First-principles data

According to rVV10, ZnB12O14(OH)10 [P21/c] has a calculated smallest valence-to-conduction band separation at the same k-point of 5.55 eV.
At the DD-r2SCANH level, Ba2SmInSe5 [Cmc21] (on the r2SCAN+rVV10 structure) (remark: 4f levels left out) shows a calculated smallest valence-to-conduction band separation at the same k-point of 2.39 eV.
At the HSE06 with spin-orbit coupling level, PbBiO2Cl [Cmcm] (on the r2SCAN structure) shows a calculated smallest valence-to-conduction band separation at the same k-point of 2.92 eV. When it is measured, the optical gap is 2.45 eV (at an unstated temperature, by diffuse reflectance, on a powder).
According to r2SCAN meta-GGA, K3Cr2P3S12 [P21/c] has a calculated smallest valence-to-conduction band separation at the same k-point of 2.20 eV.
According to BEEF-vdW, rock-salt RbF [Fm-3m] has a calculated smallest valence-to-conduction band separation at the same k-point of 5.52 eV. Measurements on it find a band gap of 10.4 eV.
At the HSE06 hybrid DFT level, monoclinic Cu2GeS3 [Cc] shows a calculated smallest valence-to-conduction band separation at the same k-point of 1.35 eV. When it is measured, the band gap is 1.65 eV (powder, 295 K, quantum-efficiency edge).
At the HSE06+D3 level, rock-salt YN [Fm-3m] shows a calculated smallest valence-to-conduction band separation at the same k-point of 1.45 eV. Experiment gives it a smallest direct gap of 1.45 eV (powder, optical absorption edge).
At the HSE06, corrected for spin-orbit coupling level, mullite-type Bi2Ga4O9 shows a calculated smallest valence-to-conduction band separation at the same k-point of 4.23 eV. When it is measured, the band gap is 2.75 eV (powder).
According to B3LYP, scheelite-type CaMoO4 [I41/a] (on the r2SCAN structure) has a calculated smallest valence-to-conduction band separation at the same k-point of 5.21 eV. Experiment gives it a band gap of 4.76 eV (single crystal, optical absorption edge).
At the HSEsol level, half-Heusler ZrNiSn shows a calculated smallest valence-to-conduction band separation at the same k-point of 1.21 eV. In experiments on it, the smallest direct gap is 1.0 eV (half-Heusler, single crystal, optical reflectivity with Kramers-Kronig analysis).
According to G₀W₀@r2SCAN, rock-salt LiBr [Fm-3m] (on the r2SCAN structure) has a calculated smallest valence-to-conduction band separation at the same k-point of 7.85 eV. In the lab, LiBr (Fm-3m) shows a band gap of 7.95 eV (NaCl structure).
According to MS2, thio-LISICON Li4GeS4 has a calculated smallest valence-to-conduction band separation at the same k-point of 3.16 eV. Experiment gives Li4GeS4 (Pnma) a band gap of 4.13 eV (orthorhombic).
According to HSE06+D3, CoSb3 [Im-3] has a calculated smallest valence-to-conduction band separation at the same k-point of 0.97 eV. Experimentally, it has a band gap of 0.23 eV (skutterudite).
At the B3LYP level, LiSrBO3 [P21/c] (on the r2SCAN structure) shows a calculated smallest valence-to-conduction band separation at the same k-point of 6.90 eV.
According to G₀W₀@r2SCAN, plus r2SCAN's shift by spin-orbit coupling, alpha-GaF3 (on the r2SCAN structure) has a calculated smallest valence-to-conduction band separation at the same k-point of 10.22 eV. When it is measured, the band gap is 9.6 eV (rhombohedral).
According to HSE06+D3, Tl2O3 [Ia-3] has a calculated smallest valence-to-conduction band separation at the same k-point of 0.38 eV. In experiments on it, the band gap is 1.4 eV.